r²SCAN gives monoclinic rhenium(IV) oxide a volume of 11 Å³/atom. When ReO2 (Pbcn) is measured, the volume is 10.41 Å³/atom (diffraction).
r²SCAN predicts that SrCaAu4In2 [R-3m] has a volume of 24 Å³/atom.
r2SCAN+rVV10 predicts that K<sub>2</sub>NaAsI<sub>6</sub> [No. 146] has a volume of 39 Å³/atom.
r²SCAN gives Zr<sub>2</sub>PdZn [No. 123] a volume of 18 Å³/atom.
r²SCAN predicts that Y4RhPd2 [R-3m] has a volume of 24 Å³/atom.
r²SCAN gives ordered Mg<sub>0.5</sub>Zn<sub>0.5</sub>Zr<sub>2</sub> [No. 123] a volume of 22 Å³/atom.
r²SCAN predicts that Cu<sub>6</sub>OF<sub>11</sub> [No. 1] has a volume of 11 Å³/atom.
r2SCAN+rVV10 predicts that Na<sub>4</sub>Bi<sub>3</sub>InTe<sub>8</sub> [No. 166] has a volume of 32 Å³/atom.
r2SCAN+U predicts that Tl2ZnNiF6 [P4/mmm] has a volume of 14 Å³/atom.
r²SCAN predicts that ZnInF<sub>5</sub> [No. 15] has a volume of 13 Å³/atom.
r²SCAN predicts that Rh<sub>2</sub>CrIn [No. 225] has a volume of 15 Å³/atom.
r²SCAN predicts that Ta<sub>5</sub>NbW<sub>6</sub> [No. 71] has a volume of 17 Å³/atom.
r2SCAN+U predicts that Ra2La2Fe4O11 [Cmmm] has a volume of 13 Å³/atom.
r²SCAN predicts that Ca<sub>2</sub>MnPt<sub>7</sub>P<sub>3</sub> [No. 119] has a volume of 17 Å³/atom.
r²SCAN gives LuNiSi<sub>3</sub> [No. 65] a volume of 16 Å³/atom.
r²SCAN gives SrRuN<sub>3</sub> [No. 10] a volume of 15 Å³/atom.
r2SCAN+rVV10 gives cesium hexaiodozirconate (Cs<sub>2</sub>ZrI<sub>6</sub>) [No. 225] a volume of 43 Å³/atom.
r2SCAN+rVV10 gives Sr4PbTe5 [I4/mmm] a volume of 37 Å³/atom.
r²SCAN gives LaPd<sub>2</sub>InGa<sub>2</sub> [No. 164] a volume of 20 Å³/atom.
r²SCAN gives Mg<sub>2</sub>IrCu [No. 225] a volume of 15 Å³/atom.
r2SCAN+rVV10 predicts that C5H8O3S [P-1] has a volume of 9 Å³/atom. As measured, it has a volume of 9.55 Å³/atom (293 K, diffraction).
r²SCAN gives Zr<sub>3</sub>Bi [No. 123] a volume of 23 Å³/atom.
r2SCAN+rVV10 gives K<sub>4</sub>Ac<sub>3</sub>PaSe<sub>8</sub> [No. 166] a volume of 33 Å³/atom.
r2SCAN+rVV10 gives Ba<sub>2</sub>MgAs<sub>2</sub> [No. 72] a volume of 32 Å³/atom.